Simulation summary

## AlB3N4 (Imm2, no. 44), at a pressure of 1.5 GPa
PET-MAD-S 1.6+D3(BJ) (machine-learned potential) results
atomic volume: 10.2 Å^3/atom

## matlockite-type SrFCl (P4/nmm, no. 129)
PET-OMAD-S (machine-learned potential) results
atomic volume: 19.2 Å^3/atom
experiment: volume = 19.74 Å³/atom (diffraction)

## Mg2CdZn3O6 (R3, no. 146)
DFT (PBEsol) results
atomic volume: 12.4 Å^3/atom

## TiO2-II (Pbcn)
DFT (PBE) results
atomic volume: 10.5 Å^3/atom
experiment: TiO2 (P42/mnm): volume = 10.41 Å³/atom (diffraction)

## forsterite (Mg2SiO4) (Pnma)
PET-OMat-S+D3(BJ) (machine-learned potential) results
atomic volume: 10.4 Å^3/atom
experiment: volume = 10.37 Å³/atom (298 K, diffraction)

## SnS (stannous sulfide) (P6_3/mmc, no. 194)
DFT-LDA results
atomic volume: 23.0 Å^3/atom
experiment: SnS (Pnma): volume = 24.19 Å³/atom (diffraction)

## AlVRe2 (F-43m)
CHGNet 0.3.0 (machine-learned potential) results
atomic volume: 14.3 Å^3/atom

## Zr4VC5 (R-3m, no. 166), (0001)-plane biaxial strain: -0.75%
DFT (PBEsol) results
atomic volume: 11.8 Å^3/atom